zirconium cobalt silicide (ZrCoSi2) (space group R-3m) by PET-OMat-S (machine-learned potential) -> volume 15 Å³ per atom
Ba2Ca2InGa3Al4 (space group I4mm) by PET-OMat-S (machine-learned potential) -> volume 27 Å³ per atom
Co3Cd2B2 (space group Cmmm) by DFT-HSE06 -> volume 12 Å³ per atom
intermetallic Y3Co2Ga (space group P4/mmm) by DFT-HSE06 -> volume 21 Å³ per atom
alpha-silver gallium oxide, +1% uniaxial strain along [11-20] by DFT-r2SCAN -> volume 12 Å³ per atom [measured: unstrained AgGaO2 (Pna21): volume 13.59 Å³/atom (293 K, diffraction)]
platinum by PET-OMat-S (machine-learned potential) -> volume 16 Å³ per atom [measured: volume 15.09 Å³/atom (diffraction)]
barium calcium iridium germanide (BaCaIr2Ge6) (space group Amm2) by MACE-MPA-0 (machine-learned potential) -> volume 21 Å³ per atom
barium tungsten oxide (Ba3W2O9) (space group R-3m) by DFT-PBEsol -> volume 14 Å³ per atom [measured: Ba3W2O9 (R-3c): volume 14.77 Å³/atom (diffraction)]
calcium ruthenium zinc oxide (Ca2RuZnO6) (space group I4/m) by DFT-PBEsol -> volume 11 Å³ per atom
In4GaN5 (space group Imm2) by DFT-r2SCAN -> volume 15 Å³ per atom
cesium scandium aluminum telluride (Cs2ScAlTe4) (space group C2), +3% biaxial strain in the (001) plane by MACE-MPA-0 (machine-learned potential) -> volume 47 Å³ per atom
Ba2SrIn2AsP3 (space group Cm) by DFT-HSE06 -> volume 29 Å³ per atom
intermetallic YRhPdIn (space group F-43m) by BEEF-vdW -> volume 19 Å³ per atom
Ir3Ni3Ge2Si (space group P-62m) by SG4 -> volume 13 Å³ per atom
intermetallic HfAg (space group P21/m) by MACE-MPA-0 (machine-learned potential) -> volume 20 Å³ per atom
intermetallic ZrCo2In (space group Immm) by PET-OMat-S (machine-learned potential) -> volume 15 Å³ per atom
intermetallic Gd3Pd2Rh4In3 (space group Imm2) by HISS -> volume 19 Å³ per atom
tetragonal barium metaplumbate (space group I4/mcm), +1% biaxial strain in the (100) plane by DFT-PBEsol -> volume 16 Å³ per atom [measured: unstrained BaPbO3 (C2/m): volume 15.47 Å³/atom (diffraction)]
intermetallic WPtRu (space group P4/nmm) by DFT-r2SCAN -> volume 15 Å³ per atom
PZT 50/50 (space group Cm) by DFT-r2SCAN -> volume 14 Å³ per atom
molybdenum, -3% uniaxial strain along [001] by LAK -> volume 16 Å³ per atom [measured: unstrained Mo (Im-3m): volume 15.58 Å³/atom (diffraction)]
Ga2GeSe (space group I-42d) by DFT-HSE06 -> volume 24 Å³ per atom
titanium hafnium nitride (Ti5HfN6) (space group P-3m1) by DFT-PBEsol -> volume 10 Å³ per atom
Ca2AgAu (space group Amm2) by rSCAN -> volume 26 Å³ per atom
Pt3TeS5 (space group Cm), -1.5% uniaxial strain along [010] by rVV10 -> volume 21 Å³ per atom
Na3In3Se2S4 (space group C2/m) by SOGGA11 -> volume 23 Å³ per atom
intermetallic NbMn4In (space group F-43m) by HSE12s -> volume 19 Å³ per atom
spinel GeSi2N4, at 2.5 GPa by PET-OMat-S (machine-learned potential) -> volume 9 Å³ per atom
magnesium tin lead telluride (MgSnPbTe3) (space group Imm2) by SCAN+rVV10 -> volume 31 Å³ per atom
Ga4TeS3Se2 (space group Cm) by DFT-r2SCAN -> volume 27 Å³ per atom
magnesium zinc silicide (Mg2ZnSi) (space group Amm2) by DFT (LDA) -> volume 18 Å³ per atom
hcp aluminum (space group P63/mmc) by DFT-r2SCAN -> volume 16 Å³ per atom [measured: Al (Fm-3m): volume 16.41 Å³/atom (diffraction)]